First-principles data

Task: estimate the DFT (PBEsol) result for Sc2MnFeCoAl (P2/m) (2 + 2 superlattice).
Answer: formation energy per atom -0.33 eV per atom

Q: What does PET-OMAD-S+D3(BJ) (machine-learned potential) give for LuScH2Br4 (P-3m1) (2/2 SL)?
A: The bulk modulus K is 35 GPa.

Q: What does EAM (force field) give for Pt2Pd2Fe3Co3 (Pmn21) (2/2 SL)?
A: The isotropic shear modulus μ (Hill approximation) is 47.95 GPa, the Hill-averaged Young's modulus is 132.6 GPa, the ν (Hill average) is 0.383, the longitudinal sound speed in the polycrystalline material is 4.506 km/s, the polycrystalline shear wave velocity is 1.962 km/s and the elastic Debye temperature θD is 283.3 K.

Task: estimate the Stillinger-Weber (force field) result for ZnSe.
Answer: longitudinal sound speed in the polycrystalline material 4.324 km/s, polycrystalline shear wave velocity 2.261 km/s and elastic Debye temperature θD 265.7 K
As measured, it has a longitudinal speed of sound of 4.27 km/s (298 K), a transverse speed of sound of 2.46 km/s and a Debye temperature of 273 K (from elastic constants, from measured elastic constants).

Task: estimate the r2SCAN meta-GGA result for Ta5VPdAu (Pmm2) (3/3 SL).
Answer: formation energy per atom -0.11 eV per atom

Task: estimate the HSEsol result for Ba2Ag4Zn2SiGe (Pmm2) (1 + 1 superlattice).
Answer: theoretical VBM–CBM gap 0.00 eV

Task: estimate the HSE12s result for NpAlGa (P6/mmm) (1/1 SL).
Answer: theoretical VBM–CBM gap 0.00 eV

Task: estimate the DFT-LDA result for Zr6Ge2N (P-31m) (remark: doubtful: it includes the strain energy of another functional's geometry).
Answer: formation energy per atom -0.65 eV per atom

Q: What does BEEF-vdW give for NaCuMnTeSe (P3m1) (1/1 SL)?
A: The formation energy per atom is -0.51 eV per atom.

Q: What does r2SCAN meta-GGA give for CsAuSe2 (P4/mbm)?
A: The theoretical VBM–CBM gap is 1.09 eV.

Task: estimate the DFT (PBEsol) result for CaIrO3-type MgGeO3.
Answer: median optical transition energy E_med 10.25 eV

Task: estimate the SevenNet-0 (machine-learned potential) result for YLu (P-3m1) (2 + 2 superlattice) (remark: doubtful: it relaxed to a cell whose proportions differ from the given one's by over 8%).
Answer: isotropic shear modulus μ (Hill approximation) 9.22 GPa, Hill-averaged Young's modulus 25.89 GPa, ν (Hill average) 0.403, longitudinal sound speed in the polycrystalline material 2.845 km/s, polycrystalline shear wave velocity 1.146 km/s and elastic Debye temperature θD 122.8 K

Task: estimate the DFT (PBEsol) result for V4MoWMnFe (Pm) (2 + 2 superlattice).
Answer: V/N 12.8 Å^3/atom

Q: What does DFT (PBEsol) give for Hf3Nb3Si2 (R-3) (2 + 2 superlattice)?
A: The V/N is 17.6 Å^3/atom.

Q: What does DFT (PBEsol) give for MnCoFe2 (P4/mmm) (4/4 SL)?
A: The DOS near EF (about ±0.4 eV) is 1.118 states/eV per atom, the spin polarisation near the Fermi level is 5.14 % and the highest spin magnetic moment among all atomic sites is 2.694 μB.

Task: estimate the r2SCAN meta-GGA result for ordered ZnSe0.25Te0.75 (R3m) (remark: doubtful: it includes the strain energy of another functional's geometry).
Answer: formation energy per atom -0.61 eV per atom

Task: estimate the HSE06 hybrid DFT result for GdInO3 (P-3m1) (2 + 2 superlattice).
Answer: total magnetic moment per atom 1.40 μ_B/atom

Task: estimate the AFQMC result for SnPbTe2 (P4/nmm) (2/2 SL).
Answer: E_coh per atom 3.220 eV per atom

Q: What does evGW0@PBEsol give for chalcopyrite CuBSe2?
A: The median optical transition energy E_med is 5.526 eV.

Q: What does rSCAN give for KO (Cmce)?
A: The energy at which optical absorption first reaches 10 per micrometre is 3.784 eV, the reflectivity R(λ = 589 nm) is 6.057 %, the real part of the complex refractive index at 589 nm is 1.653, the optical extinction coefficient at a wavelength of 589 nm is 0.000, the real part of the complex refractive index at 193 nm is 1.879 and the optical extinction coefficient at a wavelength of 193 nm is 0.171.

Q: What does PBEsol+DMFT give for BaFeCoP2 (I-4m2)?
A: The theoretical VBM–CBM gap is 0.00 eV.

Task: estimate the HSE06 hybrid DFT result for delafossite CuInO2 (R-3m).
Answer: hole eff. mass (directional harmonic avg.) 2.425 m_0

Task: estimate the r2SCAN+SOC result for Ta2Si (I4/mcm).
Answer: formation energy per atom -0.63 eV per atom
Experimentally, Ta2Si (I4/mcm) has a formation enthalpy of -127 kJ/mol (298 K).

Task: estimate the r2SCAN meta-GGA result for ScSeF (P4/nmm).
Answer: hole eff. mass (directional harmonic avg.) 0.472 m_0

Q: What does r2SCAN meta-GGA give for ordered CaPd2Sn0.5Ge0.5Si (P4mm) (2/2 SL)?
A: The formation energy per atom is -0.75 eV per atom.

Task: estimate the r2SCAN meta-GGA result for Au6CuPdIn2 (P3m1) (2/2 SL).
Answer: theoretical VBM–CBM gap 0.00 eV

Q: What does r2SCAN meta-GGA give for Fe2C (Pnnm)?
A: The total magnetic moment per atom is 1.22 μ_B/atom.
Measurements on Fe2C (χ, C2/c) find a saturation moment per atom of 1.17 μB.

Q: What does MACE-MPA-0 (machine-learned potential) give for ordered Ba0.5Sr0.5Se2Te (P-4) (1/1 SL)?
A: The elastic Debye temperature θD is 161.4 K.

Q: What does r2SCAN meta-GGA give for galena (PbS)?
A: The bulk modulus K is 58 GPa.
In the lab, it shows a bulk modulus of 62 GPa (cubic, 293 K, polycrystal average from single-crystal data).

Task: estimate the rVV10 result for ordered Ta0.5Nb0.5Te2 (P3m1) (2/2 SL).
Answer: DOS near EF (about ±0.4 eV) 0.787 states/eV per atom, isotropic shear modulus μ (Hill approximation) 21.64 GPa, Hill-averaged Young's modulus 54.69 GPa and ν (Hill average) 0.264

Task: estimate the r2SCAN+SOC result for rock-salt HgS.
Answer: DOS near EF (about ±0.4 eV) 0.394 states/eV per atom

Q: What does DFT (PBEsol) give for LaScAg2Cd2P4 (P3m1) (2/2 SL)?
A: The formation energy per atom is -0.62 eV per atom.